At the rev-vdW-DF2 level, W2O3I2Br2 (space group #1) shows an average volume per atom of 25 A^3/atom.
At the r2SCAN meta-GGA level, HfTiMo2N2 (space group #74) shows an average volume per atom of 13 A^3/atom.
At the r2SCAN meta-GGA level, SrCuScN (space group #129) shows an average volume per atom of 20 A^3/atom.
At the HSE06 hybrid DFT level, Ba4Sr2N3H3 (space group C2/m) shows an average volume per atom of 22 A^3/atom.
At the PET-MAD-S 1.6 (machine-learned potential) level, Ca3PbCu4As4F4 (space group #107) shows an average volume per atom of 17 A^3/atom.
According to DFT (PBEsol), InAlO3 (space group #161) has an average volume per atom of 10 A^3/atom.
At the DFT (PBEsol) level, PdF3 (space group #150) shows an average volume per atom of 15 A^3/atom. Experiment gives it a volume of 13.03 Å³/atom (diffraction).
At the HSE06 hybrid DFT level, Cu3TaNbO8 (space group #1) (remark: not the ground state) shows an average volume per atom of 12 A^3/atom.
At the DFT (PBEsol) level, CsTlTeSe2 (space group #12) shows an average volume per atom of 35 A^3/atom.
According to r2SCAN meta-GGA, LaCuIn3 (space group #107) has an average volume per atom of 24 A^3/atom.
At the r2SCAN meta-GGA level, Zr2PtPdGa2 (space group #38) shows an average volume per atom of 17 A^3/atom.
At the r2SCAN+D3(BJ)-ATM level, InAlS3 (space group #12) shows an average volume per atom of 23 A^3/atom.
At the r2SCAN meta-GGA level, Hf4Zr2C3O2 (space group #5) shows an average volume per atom of 13 A^3/atom.
According to DFT (PBEsol), La4N2O3 (space group C2/m) has an average volume per atom of 19 A^3/atom.
At the r2SCAN meta-GGA level, LuScTa2O8 (space group C2) shows an average volume per atom of 11 A^3/atom.
At the r2SCAN meta-GGA level, YFeSi (space group #129) shows an average volume per atom of 18 A^3/atom.